Simulation summary

At the DFT-r2SCAN level, PbPtF4 (I4/mcm) shows a magnetization M of 0.00 μB/atom.
According to r²SCAN+rVV10, Rb2ReI2Cl4 (I4/m) has a formation energy from the elements of -1.37 eV per atom.
At the DFT-r2SCAN level, RuZn2H6 (Fm-3m) shows a magnetization M of 0.00 μB/atom.
According to r²SCAN+U, NaMnF4 (C2/c) has a maximum local magnetic moment of 3.23 μ_B, a volume magnetization μ0M of 0.00 T and an energy gain of the FM state over the most stable alternative spin configuration of -3 meV per magnetic atom. When NaMnF4 (P21/c) is measured, the ordered moment is 3.52 μB (for Mn, 4 K, neutron powder diffraction).
According to DFT-r2SCAN, Eu2CoRhN2 (Pmmm) has a maximum local magnetic moment of 6.53 μ_B, a volume magnetization μ0M of 1.36 T and a modulus of the electron spin polarization P(EF) of 81 %.
According to r²SCAN+rVV10, Tl2AgSbS4 (C2/c) has a formation energy from the elements of -0.26 eV per atom.
At the DFT-r2SCAN level, pyrite-type SiAs2 (Pa-3) shows a magnetization M of 0.00 μB/atom.
According to r²SCAN+rVV10, MgH5S3O11F3 (P1) has an average volume per atom of 11.6 Å^3/atom.
According to DFT-r2SCAN, ScMgPt2 (Fm-3m) has a magnetization M of 0.00 μB/atom.
At the r²SCAN+rVV10 level, CdI2-type PdTe2 shows an exfoliation energy per unit area of 39.0 meV/Å².
According to DD-RSH-CAM with spin-orbit coupling, AgBSe2 (I-42d) has a theoretical VBM–CBM gap of 2.78 eV.
According to DFT-r2SCAN, CdNi(CN)2 (P31m) has a crystal density of 4.46 g/cm³, a formation energy with respect to competing phases of 383 meV per atom and a cohesive energy of 4.74 eV per atom.